First-principles data

Crystal  experimental value  Functional  Atomic volume [A^3/atom]
rutile-type ruthenium oxide  volume = 10.45 Å³/atom (diffraction)  DFT (r2SCAN)  10.5